formula & space group & case & measured & functional & remark & V/N [A^3/atom] \\
\hline
SrRu2O6 & P-31m & - & - & HSE06 hybrid DFT & - & 13.6 \\
SrGa4 & I4/mmm & - & volume = 21.19 Å³/atom (diffraction) & DFT (PBEsol) & - & 20.6 \\
TiSn3O8 & C222 & - & - & PET-OMat-S (machine-learned potential) & - & 13.6 \\
BaSrCaFeO$_5$ & #44 & - & - & r2SCAN meta-GGA & doubtful & 14.1 \\
Ta$_2$NbW$_3$ & #65 & - & - & r2SCAN meta-GGA & - & 16.8 \\
KZrF$_5$ & #71 & - & KZrF5 (P-1): volume = 13.64 Å³/atom (293 K, diffraction) & DFT-LDA & - & 18.6 \\
InSb & #141 & - & InSb (F-43m): volume = 33.85 Å³/atom (diffraction) & vdW-DF-cx & - & 27.6 \\
Pt$_3$Cd & #221 & +1.6% (001) biaxial strain & - & r2SCAN+SOC & - & 16.2 \\
MgVO$_2$ & #12 & ε_[100] = +1%, uniaxial & - & r2SCAN meta-GGA & - & 9.6 \\
Mn$_5$Ni & #189 & - & - & r2SCAN meta-GGA & - & 10.3 \\
CuAlO$_2$ & #33 & - & CuAlO2 (R-3m): volume = 10.04 Å³/atom (diffraction) & r2SCAN meta-GGA & - & 11.0 \\
hexagonal delafossite ScCuO$_2$ & - & - & volume = 12.78 Å³/atom (200 K, diffraction) & SCAN+rVV10 & - & 12.6 \\
PbAl$_2$O$_4$ & #182 & - & PbAl2O4 (P1): volume = 14.14 Å³/atom (diffraction) & MS2 & - & 13.9 \\
ZrPdNiSn & #216 & - & - & mBEEF & - & 16.5 \\
In$_3$GaO$_6$ & #36 & under 12 GPa & - & DFT (PBEsol) & - & 11.2 \\
h-BN & P63/mmc & +1.2% uniaxial strain along [1-100] & unstrained BN (P63/mmc): volume = 9.04 Å³/atom (diffraction) & r2SCAN+rVV10 & - & 8.8 \\
NaLiTa$_2$S$_4$ & #164 & - & - & PET-OMAD-S (machine-learned potential) & - & 16.3 \\
Sc$_3$Bi$_2$AgSe$_8$ & #160 & - & - & MACE-MPA-0 (machine-learned potential) & - & 28.2 \\
BaSiF$_6$ & #166 & ε_[0001] = +2%, uniaxial & unstrained BaSiF6 (R-3m): volume = 13.08 Å³/atom (diffraction) & r2SCAN meta-GGA & - & 13.2 \\
BaCaSi & #62 & - & - & PET-OMAD-S (machine-learned potential) & - & 31.6 \\
Sr2MgAu & R3m & - & - & r2SCAN+SOC & - & 37.2 \\
BaAuZnIn & #160 & - & - & PET-OMAD-S (machine-learned potential) & - & 26.9 \\
MnCoPtNi & #47 & +0.75% (001) biaxial strain & - & DFT (PBEsol) & - & 12.0 \\
Cd$_3$HgS$_2$Te$_2$ & #156 & under 6 GPa & - & PET-MAD-S 1.6 (machine-learned potential) & - & 27.2 \\
HfPb2 & Cmcm & - & - & HSE06 hybrid DFT & - & 24.9 \\
MgHfPd2 & Fm-3m & - & - & HSE06 hybrid DFT & - & 17.1 \\
MgCd3S4 & I-42m & - & - & AM05 & - & 24.7 \\
MgPt2 & P-62m & - & - & r2SCAN+SOC & - & 15.4 \\
Ca3SiO & Imma & -2% biaxial strain in the (001) plane & unstrained Ca3SiO (Pnma): volume = 20.98 Å³/atom (diffraction) & PET-MAD-S 1.6 (machine-learned potential) & - & 20.1 \\
Hf3TaC & Pm-3m & - & - & DFT (PBEsol) & - & 17.7 \\
LuZrZnCd & #139 & - & - & vdW-DF-cx & - & 20.7 \\
MgTe & #136 & - & MgTe (P63mc): volume = 32.42 Å³/atom (diffraction) & PBEsol0 & - & 34.5 \\